DFT results

PtTiZr (Imma) / GGA-PBEsol / atomic volume 17.4 A^3/atom
Hg₃Mg₂Se₃Te₂ (R3m), -1.5% biaxial strain in the (0001) plane / HSE / atomic volume 30.1 A^3/atom
In₂Se₂S (Cm) / HSE06+D3(BJ) / atomic volume 25.0 A^3/atom
Nb₂WTaC₄ (P3m1) / PET-OMat-S (machine-learned potential) / atomic volume 11.4 A^3/atom
barium aluminum niobate (P4/mmm) / r2SCAN+rVV10 / atomic volume 12.8 A^3/atom
B₂AsSb (R3m), +0.8% biaxial strain in the (0001) plane / PBEsol+D3 / atomic volume 15.7 A^3/atom
AlAuTi (P6̄m2) / MACE-MPA-0 (machine-learned potential) / atomic volume 16.9 A^3/atom
stannite CdCu₂SiTe₄ (I4̄2m), -3% uniaxial strain along [100] / PET-MAD-S 1.6 (machine-learned potential) / atomic volume 27.9 A^3/atom
LiRbK2OI2 (I4mm) / rSCAN / atomic volume 34.8 A^3/atom
CdPb₃Te₄ (Pmmm) / HISS+SOC / atomic volume 32.5 A^3/atom
PtW₃Hf₂ (R3̄m) / r²SCAN / atomic volume 17.8 A^3/atom
Nb₂TiSi₂C₅ (P3m1) / AM05 / atomic volume 12.3 A^3/atom
zinc sulfide (P6₃mc), at 10 GPa / GGA-PBEsol / atomic volume 17.4 A^3/atom; vs experiment: ZnS (16-layer polytype, P63mc) at ambient pressure: volume = 19.78 Å³/atom (diffraction)
MgZrTeO6 (P312), +2% biaxial strain in the (11-20) plane / GGA-PBEsol / atomic volume 12.4 A^3/atom
PtMo₂Nb (Ama2) / r²SCAN / atomic volume 16.1 A^3/atom
HfTi3CN2 (Imm2) / r²SCAN / atomic volume 11.8 A^3/atom